Simulation summary

NiTl2Cl5 (space group No. 107) by r2SCAN → net magnetic moment μ 0.12 Bohr magnetons per atom
GdKSeS (space group No. 10) by r2SCAN → net magnetic moment μ 1.75 Bohr magnetons per atom
MoFeF6 (space group No. 148), fixed CuMoF6 cell by AM05+U → net magnetic moment μ 0.85 Bohr magnetons per atom
Ni3Pt4Ru (space group No. 139) by HSE06 → net magnetic moment μ 0.99 Bohr magnetons per atom
double perovskite OsCdBa2O6 by LDA → net magnetic moment μ 0.18 Bohr magnetons per atom
Fe3N2 (space group No. 139), alternating spin-up and spin-down (110) planes by MS-B86bl → net magnetic moment μ 0.00 Bohr magnetons per atom
Dy2O2Se (space group No. 164) by r2SCAN → net magnetic moment μ 2.00 Bohr magnetons per atom
VNi (space group Pm-3m) by PBEsol → net magnetic moment μ 0.57 Bohr magnetons per atom
AlFeMn2 (space group No. 225) by WC (remark: not the ground state) → net magnetic moment μ 1.73 Bohr magnetons per atom
Fe5In (space group P-3m1) by MS-PBEl → net magnetic moment μ 2.09 Bohr magnetons per atom
MoZrTi2Se8 (space group No. 10) by HSEsol → net magnetic moment μ 0.14 Bohr magnetons per atom
MnCuO2 (space group No. 2), +2% (001) biaxial strain by LDA → net magnetic moment μ 0.00 Bohr magnetons per atom
Fe2AgSbTe4 (space group No. 39), -1.2% (001) biaxial strain by PBEsol → net magnetic moment μ 0.04 Bohr magnetons per atom
Co4IrTi (space group No. 216), +1.2% strain applied along the [001] axis by r2SCAN (remark: doubtful) → net magnetic moment μ 1.16 Bohr magnetons per atom
Co4Ir3Ru (space group No. 12), magnetic moments in a 120° spiral by AM05 → net magnetic moment μ 0.00 Bohr magnetons per atom
V3S2Se4 (space group No. 156), fixed Mo3S2Se4 cell by r2SCAN → net magnetic moment μ 0.32 Bohr magnetons per atom
L12 Ni3Pt (space group No. 221) by optB86b-vdW+SOC → net magnetic moment μ 0.53 Bohr magnetons per atom [expt.: saturation moment per atom 0.38 μB (Cu3Au type (L1_2), ordered, annealed, ordered; extrapolated to 0 K)]
MgAg2MnO4 (space group P2/m) by mBJ → net magnetic moment μ 0.38 Bohr magnetons per atom
MgNiSn2O6 (space group R3), spins alternating (10-10) planes by PBEsol → net magnetic moment μ 0.00 Bohr magnetons per atom
CrFe4Rh (space group F-43m), +2.25% biaxial strain in the (001) plane by r2SCAN → net magnetic moment μ 2.56 Bohr magnetons per atom
Ir4Mn5 (space group No. 139), pressurized to 6 GPa by r2SCAN (remark: not the ground state; doubtful: the run may have ended in a false, metastable or unconverged electronic or spin state) → net magnetic moment μ 0.91 Bohr magnetons per atom
MoMn2S4Se2 (space group No. 156) by rev-vdW-DF2 → net magnetic moment μ 0.24 Bohr magnetons per atom
europium diselenide (space group No. 129) by WC → net magnetic moment μ 2.11 Bohr magnetons per atom [expt.: EuSe2 (tetragonal, I4/mcm): saturation moment per atom 2.333 μB (single crystal, in a saturating field, 2 K, isothermal magnetisation)]
CrFrTe2 (space group No. 166), fixed FrCrSe2 cell by MS2 → net magnetic moment μ 0.75 Bohr magnetons per atom